Ga4AlP5 (space group R3m); LDA (remark: without LO-TO splitting); top zone-centre optical mode: 456 1/cm
rutile (TiO₂), (100) slab, 13.9 Å film; r²SCAN; IP: 7.98 eV [experiment: TiO2 (P42/mnm): ionisation energy 8.2 eV ((110) face)]
Hf2ZrSe2S4, sheet; HSE06@PBE; electron affinity χ: 4.72 eV
NbSe₂ (space group P6₃/mmc); PBE+D3(BJ); average DOS within approximately ±0.4 eV of the Fermi level: 0.595 states/eV per atom